DFT results

In the lab, CrB2 (P6/mmm) shows an ordered moment of 0.5 μB (for Cr, in a cycloidal order, by neutron scattering, on a very thin sample). Calculations on rhombohedral CrB2 (space group R-3m, #166) with DFT-r2SCAN (remark: the magnetic order is undecided) yield a largest local moment of 0.27 μ_B, a volume magnetization μ_0M of 0.00 T, an absolute value of the spin polarization at E_F of 0.00 % and an energy advantage of parallel spin alignment over the best alternative arrangement of -1 meV per magnetic atom. With HSE06+D3, we obtain for tetragonal ordered CdTe0.5Se0.5 (space group P-4m2, #115) an enthalpy of formation of -0.57 eV atom⁻¹. With diffusion Monte Carlo on cohesion (with LDA's fixed nodes, against r2SCAN), we obtain for orthorhombic LiCN (space group Pnma, #62) a DMC correction to the cohesive energy of 0.05 eV atom⁻¹. With derived from the RPA on the volume (on r2SCAN's orbitals), we obtain for monoclinic In2AgTe3I (space group Cm, #8) a density calculated in the random-phase approximation of 5.56 g/cm3.